## tetragonal Th₃Al₂ (No. 127), +1.5% biaxial strain in the (001) plane
PET-MAD-S 1.6 (machine-learned potential) results
remark: without LO-TO splitting
highest zone-center phonon: 303 cm-1

## orthorhombic silver indium oxide (AgInO₂) (No. 26), on the lattice of AgBiO2
GGA-PBE results
density of states within about 0.2 eV of the Fermi level: 0.348 states/eV per atom

## B20 cobalt monosilicide (No. 198)
PET-OMAD-S (machine-learned potential) results
shear modulus (Hill average): 120.0 GPa
Young's modulus (Hill average): 305.8 GPa
elastic constant C11: 380.4 GPa
elastic constant C12: 148.8 GPa
elastic constant C44: 122.9 GPa
Poisson's ratio (Hill average): 0.275
measured: C11 354.3 GPa (single crystal, 6.5 K, sound velocities), C12 131.3 GPa (single crystal, 300 K), C44 115.9 GPa (single crystal, 300 K)

## InAl2P3 (P3m1)
GLLB-SC results
hole mass (harmonic mean over directions): 0.349 m_e

## Sn₃SO₆, 2D slab, on the lattice of Pb3SO6
GLLB-SC results
calculated smallest direct gap: 3.878 eV

## L12 MgAg₃ (No. 221), +1.5% biaxial strain in the (001) plane, other dimensions held
GGA-PBEsol results
lowest optical phonon at the zone centre (negative if imaginary): 98.92 cm⁻¹

## trigonal CdSiCS (No. 156)
MACE-MPA-0 (machine-learned potential) results
remark: without LO-TO splitting
highest zone-center phonon: 697 cm-1

## NbSeTe, sheet
GGA-PBE results
formation energy: -0.61 eV/atom

## rhombohedral Sn₄S₇Se (No. 160), +2.4% uniaxial strain along [11-20], other dimensions held
GGA-PBEsol results
energy relative to the unstrained cell: 2.985 meV/atom
uniaxial stress, positive in tension: 1.733 GPa

## trigonal GaAlAs₂ (No. 156), +3.6% biaxial strain in the (0001) plane, other dimensions held
GGA-PBE results
calculated smallest direct gap: 0.312 eV

## tetragonal KBiHf₂O₆ (No. 123)
DFT-LDA results
calculated smallest direct gap: 2.522 eV

## trigonal MgZn₄O₅ (No. 156), P3m1 order with 10% unlike pairs
GGA-PBEsol results
energy relative to the P3m1 order with 20% unlike pairs: 1.494 meV/atom

## trigonal Ti₃Nb₃Al₂C₄ (No. 156), +1.5% biaxial strain in the (0001) plane, other dimensions held
GGA-PBEsol results
density of states within about 0.4 eV of the Fermi level: 0.337 states/eV per atom
energy relative to the unstrained cell: 7.765 meV/atom
mean in-plane stress, positive in tension: 6.488 GPa

## cubic Sn₃C₅ (No. 215)
r²SCAN results
density: 6.655 g/cm³
mean distance to the nearest neighbour: 1.862 Å
lattice constant a: 4.700 Å
mean distance from the C site to its 4 nearest neighbours: 1.978 Å

## monoclinic Cd₄S₃Se (No. 12)
SevenNet-l3i5 (machine-learned potential) results
volume: 21.6 Å³/atom

## cadmium dolomite (MgCdC₂O₆), +5.4% shear strain between [1-100] and [0001]
MACE-MPA-0 (machine-learned potential) results
energy relative to the unstrained cell: 3.660 meV/atom
shear stress: 2.014 GPa

## orthorhombic CsBaI₃ (No. 62), -2.25% uniaxial strain along [001]
HSE06@PBE results
calculated band gap: 4.70 eV

## tetragonal lanthanum copper oxytelluride (LaCuOTe) (No. 129)
GGA-PBE results
remark: without LO-TO splitting
highest zone-center phonon: 391 cm-1

## Ba3Ru2O7 (I4/mmm), +1% uniaxial strain along [001]
GGA-PBEsol results
remark: doubtful
magnetic moment: 0.17 μB/atom

## hexagonal B₂NP (No. 187)
rev-vdW-DF2 results
density: 2.253 g/cm³
mean distance to the nearest neighbour: 1.686 Å
lattice constant a: 2.920 Å
lattice constant c: 6.649 Å
mean distance from the P site to its 3 nearest neighbours: 1.686 Å

## alpha-lithium aluminum oxide (No. 166), -0.5% biaxial strain in the (0001) plane
rigid-ion Morse (force field) results
volume: 7.9 Å³/atom
measured: unstrained LiAlO2 (P41212): volume 10.43 Å³/atom (345 K, diffraction)

## beta-MnO2 (P42/mnm)
vdW-DF results
remark: not the ground state
volume: 9.8 Å³/atom
measured: volume 9.24 Å³/atom (diffraction)

## hexagonal Fe₁₁Ni (No. 187)
PET-OMat-S (machine-learned potential) results
remark: without LO-TO splitting
highest zone-center phonon: 293 cm-1

## cubic BaFeO3 (Pm-3m), +1% biaxial strain in the (001) plane
HSE results
largest spin moment on one atom: 3.733 μB

## LaRu3Si2 (P6/mmm)
GGA-PBE results
formation energy: -0.63 eV/atom

## orthorhombic HfNiSi₂ (No. 31)
PET-OMat-S (machine-learned potential) results
bulk modulus: 146 GPa

## rhombohedral Al₂PAs (No. 160)
r²SCAN results
formation energy: -0.68 eV/atom

## BaSrZr2O6 (Pmm2), +0.75% biaxial strain in the (001) plane
rigid-ion Morse (force field) results
remark: doubtful
energy relative to the unstrained cell: 2.154 meV/atom
mean in-plane stress, positive in tension: 3.087 GPa

## tetragonal CdHgBr₄ (No. 115), +0.75% biaxial strain in the (001) plane
PBE+D3 results
volume: 33.8 Å³/atom

## tetragonal Fe₂Co₃Au₃ (No. 115)
GGA-PBE results
magnetic moment: 1.36 μB/atom

## NiCu3 (C2/m), +2.25% biaxial strain in the (001) plane
GGA-PBEsol results
density of states within about 0.2 eV of the Fermi level: 0.521 states/eV per atom
energy relative to the unstrained cell: 6.329 meV/atom
mean in-plane stress, positive in tension: 3.957 GPa

## cubic Mn₂CoSb (No. 216)
DFT-LDA results
magnetic moment: 1.00 μB/atom
measured: saturation moment per atom 0.98 μB (polycrystal, 5 K, SQUID)